DFT results

Cu₆In₃Al₂GaO₁₂ (space group P3̄1m) by PBE -> volume 12.4 Å^3/atom
Sb₈SeSTe₁₀ (space group P1̄) by revPBE+D3(BJ) -> volume 29.6 Å^3/atom
Hf₃Si₃N₈ (space group P6̄) by PBE -> volume 13.7 Å^3/atom
MgZnO2 (space group R-3m) by MACE-MPA-0 (machine-learned potential) -> volume 9.9 Å^3/atom
ScCoSn (space group Fmmm) by PBE -> volume 18.0 Å^3/atom
Ge₃N₄ (space group I4̄3d) by PBEsol -> volume 11.3 Å^3/atom
YP (space group Fm-3m) by PBEsol -> volume 22.0 Å^3/atom; vs observed: volume = 22.57 Å³/atom (diffraction)
In₄GaAs₅ (space group Imm2) by PBEsol -> volume 27.1 Å^3/atom
Si₂GeSn (space group P3m1) by PBEsol -> volume 23.9 Å^3/atom
Al₄NAs₃ (space group I4̄2m) by GFN1-xTB (tight binding) -> volume 18.6 Å^3/atom
Sn₃S₂Se₄ (space group Cm) by r²SCAN+D3(BJ) -> volume 25.2 Å^3/atom
Cd₂Hg₂ZnTe₅ (space group R3m) by PET-OMAD-S (machine-learned potential) -> volume 33.1 Å^3/atom
SnGe2S5O (space group P1) by PBEsol -> volume 22.7 Å^3/atom
ZnWO4 (space group P2/c) by r2SCAN -> volume 11.0 Å^3/atom; vs observed: volume = 11.07 Å³/atom (293 K, diffraction)
Ga₂CS (space group R3m) by PET-MAD-S 1.6 (machine-learned potential) -> volume 16.0 Å^3/atom
Mg₁₂As₆BiP (space group R3̄m) by PBEsol -> volume 24.0 Å^3/atom
AlAs by PBE -> volume 23.5 Å^3/atom; vs observed: volume = 22.67 Å³/atom (diffraction)
ilmenite NiTiO3 (space group R-3) by MACE-MPA-0 (machine-learned potential) -> volume 10.4 Å^3/atom; vs observed: volume = 10.11 Å³/atom (diffraction)
Na3SbS4 (space group I-43m) by r2SCAN -> volume 23.0 Å^3/atom; vs observed: Na3SbS4 (P-421c): volume = 23.39 Å³/atom (diffraction)
Li₉Si₄ (space group P6₃/mmc) by PW91 -> volume 15.2 Å^3/atom
PbSnSTe (space group R3m) by PET-OMAD-S (machine-learned potential) -> volume 28.3 Å^3/atom
KNaSb₂O₆ (space group R3) by r2SCAN -> volume 14.4 Å^3/atom
zircon-type YVO₄ by PBEsol -> volume 13.1 Å^3/atom; vs observed: volume = 13.28 Å³/atom (diffraction)
InGa₂N₃ (space group Cmc2₁) by PBEsol -> volume 12.6 Å^3/atom